compound & space group & case & expt. & method & remark & result \\
\hline
Sc$_2$Pd$_3$Au$_4$ & C2/m & - & - & r²SCAN+rVV10+SOC & - & average DOS within approximately ±0.4 eV of the Fermi level 0.442 states/eV per atom \\
Ti$_5$TaCo$_6$ & - & (010)-oriented film, around 12 Å thick, {110} surface in the parent cubic setting & - & r2SCAN & doubtful & workfunction 4.18 eV \\
Fe$_2$Ir (001) & Cmcm & thickness t = 10.1 Å & - & HSE06 & not the ground state & net magnetic moment μ 2.32 μB per atom \\
K$_2$BeGeTe$_4$ & I$\bar{4}$ & - & - & LDA & - & calculated largest gap near E$_F$ 1.034 eV; calculated ε(lowest unoccupied) − ε(highest occupied) 1.034 eV \\
ZrHfPd2 & Cmmm & - & - & HSE06 & - & cell volume per atom 18.5 A^3/atom \\
α-tin & Fd$\bar{3}$m & Al$_\text{Sn}$ defect, 3.12% Al substitution & - & PBEsol & doubtful & average DOS within approximately ±0.4 eV of the Fermi level 0.149 states/eV per atom \\
Co3Ga2Ge2 & Immm & (100) surface, 5.8 Å film & - & r2SCAN & - & workfunction 4.85 eV \\
Zr4AlC2Sb & P-6m2 & (11-20) surface, 5.0 Å film & - & SOGGA & - & workfunction 3.62 eV \\
Y$_4$PdCu$_2$Zn (11$\bar{2}$0) & R$\bar{3}$m & thickness t = 9.8 Å & - & PBEsol & - & E$_{surf}$ 1.17 J m-2 \\
Mg4La2PtCu & Amm2 & - & - & HSE06 & - & average DOS within approximately ±0.4 eV of the Fermi level 0.474 states/eV per atom \\
Co$_2$AlSi$_2$ (10$\bar{1}$0) & P$\bar{3}$m1 & thickness t = 6.7 Å & - & LDA & - & workfunction 4.86 eV \\
SrNbIr (100) & P4/nmm & thickness t = 11.3 Å & - & r²SCAN+D3(BJ) & - & E$_{surf}$ 1.62 J m-2 \\
CoSn & - & (10$\bar{1}$0)-oriented film, ≈10-Å-thick layer & - & BEEF-vdW & - & workfunction 4.45 eV \\
Sr$_2$AuSb & Fm$\bar{3}$m & V$_\text{Au}^{0}$ defect, 32-atom host supercell & - & TASK & doubtful & net μ$_{spin}$ per cell 1.002 Bohr magnetons \\
ordered Hf$_{0.5}$Ti$_{0.5}$Se$_2$ (110) & Imma & thickness t = 10.3 Å & - & HSE06 & - & electron affinity χ 5.07 eV \\
Sb$_{10}$Se$_3$ & R$\bar{3}$m & V$_\text{Sb}^{0}$ defect (site 3 of 5), 52-atom host supercell & - & vdW-DF-cx & - & average DOS within approximately ±0.4 eV of the Fermi level 0.233 states/eV per atom \\
Ba$_2$Sr$_2$Pd & P4/mmm & H$_\text{i}^{0}$ defect, 30-atom simulation cell, with respect to the elemental phases & - & PBEsol & - & E$_{form}$ -0.62 eV \\
SrAg2SeTe & P3m1 & (11-20) surface, 6.8 Å film & - & MS0 & - & electron affinity χ 3.02 eV \\
Ba$_2$La$_2$CoTe$_2$O$_{12}$ & R$\bar{3}$ & Co$_\text{La}^{0}$ defect, 38-atom host supercell & - & r2SCAN & - & net μ$_{spin}$ per cell 10 Bohr magnetons; largest atomic spin magnetic moment 2.849 Bohr magnetons \\
TaNbNi (100) & Fddd & thickness t = 7.5 Å & - & HSE06 & doubtful: it includes the strain energy of another functional's geometry & E$_{surf}$ 2.59 J m-2 \\
La$_{13}$Zn$_2$ & P$\bar{1}$ & Au$_\text{Zn}$ defect, 1/4 substitution & - & SG4 & - & average DOS within approximately ±0.4 eV of the Fermi level 1.451 states/eV per atom \\
Zr$_4$RuRh (110) & P4/mmm & thickness t = 4.6 Å & - & rMS-RPBEl & - & workfunction 3.64 eV \\
antifluorite Mg2Ge & Fm-3m & Co substituting for Mg, 1 in 32 & undoped Mg2Ge (Fm-3m): band gap 0.54 eV (polycrystal) & r2SCAN & - & calculated largest gap near E$_F$ 0.298 eV; calculated ε(lowest unoccupied) − ε(highest occupied) 0.298 eV \\
Pb$_4$CdSe$_2$Te$_3$ & Cm & I$_\text{Se}$ defect (next to 3 Cd and 3 Pb), 1/6 substitution & - & PBEsol & - & energy of substitution 0.22 eV \\
perovskite yttrium scandate & - & Hf$_\text{Y}$ defect, 1/8 substitution & - & PBEsol & doubtful: the cell isn't fully relaxed & energy of substitution 2.71 eV \\
Bi4TeSeS & P21/m & - & - & r²SCAN+rVV10 & doubtful: it includes the strain energy of another functional's geometry & excess enthalpy over a mechanical mixture of R$\bar{3}$m Bi$_4$Se$_2$S and R$\bar{3}$m Bi$_4$Te$_2$S 3.616 meV/atom \\
CaSnF$_6$ (001) & Fm$\bar{3}$m & thickness t = 4.2 Å & - & HSE12s & - & calculated bandgap 8.28 eV \\
Sc$_5$SbTe$_4$ & I4/m & S$_\text{Te}$ defect, 1/12 substitution & - & PET-OMat-S (machine-learned potential) & - & energy of substitution -1.66 eV \\
Ag$_5$Cu$_2$ (11$\bar{2}$0) & R$\bar{3}$m & thickness t = 7.0 Å & - & AM05 & - & workfunction 4.08 eV \\
HfTiIr4Zn2 & P4/mmm & - & - & r²SCAN+rVV10 & doubtful: the average over energy may be far from the value at the Fermi level itself, and can even change the other way & average DOS within approximately ±0.4 eV of the Fermi level 0.176 states/eV per atom \\
Ba$_2$TiSe$_4$ & - & (100)-oriented film, film thickness ~7 Å, plane indexed on the ordered lattice, Te replacing the outermost Se atoms & - & r2SCAN & doubtful: the smearing may have much effect on the result & net magnetic moment μ 0.00 μB per atom \\
Ba$_3$SiO & Imma & H$_\text{O}$ defect, 1/6 substitution & - & r2SCAN & - & lattice parameter a 7.592 Å; b 10.82 Å; c 7.579 Å; ⟨d⟩ from the doped site to its 6 NNs 2.848 Å; relative change in volume per atom 0.873 % \\